Pd₈SbSe₂ (C2/m, No. 12), (100)-oriented surface, film thickness 13.9 Å; r²SCAN; calculated band gap: 0.00 eV
Ti₂Rh₆B (Fm-3m, No. 225), (111)-oriented surface, film thickness 18.0 Å; GGA-PBEsol; calculated band gap: 0.00 eV
PdNiIn2Bi (P3m1); HSE03; calculated band gap: 0.00 eV
NiCu (P6₃/mmc, No. 194), (10-10)-oriented surface, film thickness 4.3 Å; GGA-PBEsol; calculated band gap: 0.00 eV
AgCu₂PSe₄ (I-42m, No. 121), (100)-oriented surface, film thickness 11.4 Å; HSE; calculated band gap: 1.90 eV
Nb₄GaC₂P (P-6m2, No. 187), (11-20)-oriented surface, film thickness 4.8 Å; GGA-PBEsol; calculated band gap: 0.00 eV
Zr₃Hf₃GeSi₂ (P-62m, No. 189); r²SCAN; calculated band gap: 0.00 eV
YZrP₂ (R-3m, No. 166), (10-10)-oriented surface, film thickness 7.7 Å; r²SCAN+D3(BJ); calculated band gap: 0.00 eV
ZnGa₄Al₅ (P2/m, No. 10), (110)-oriented surface, film thickness 6.1 Å; HSE; calculated band gap: 0.00 eV
CaNi₄Si₆ (I-42m, No. 121); DFT-LDA; calculated band gap: 0.00 eV
epsilon-InSe (P-6m2, No. 187), two-dimensional crystal, 3 ML; HSE06@PBE; calculated band gap: 1.45 eV [experimental value: InSe (P-6m2): optical gap = 2.84 eV (film, 1 layer, 300 K, photoluminescence)]
ScNbC₂ (P6₃/mmc, No. 194), (11-20)-oriented surface, film thickness 8.0 Å; HSE; calculated band gap: 0.00 eV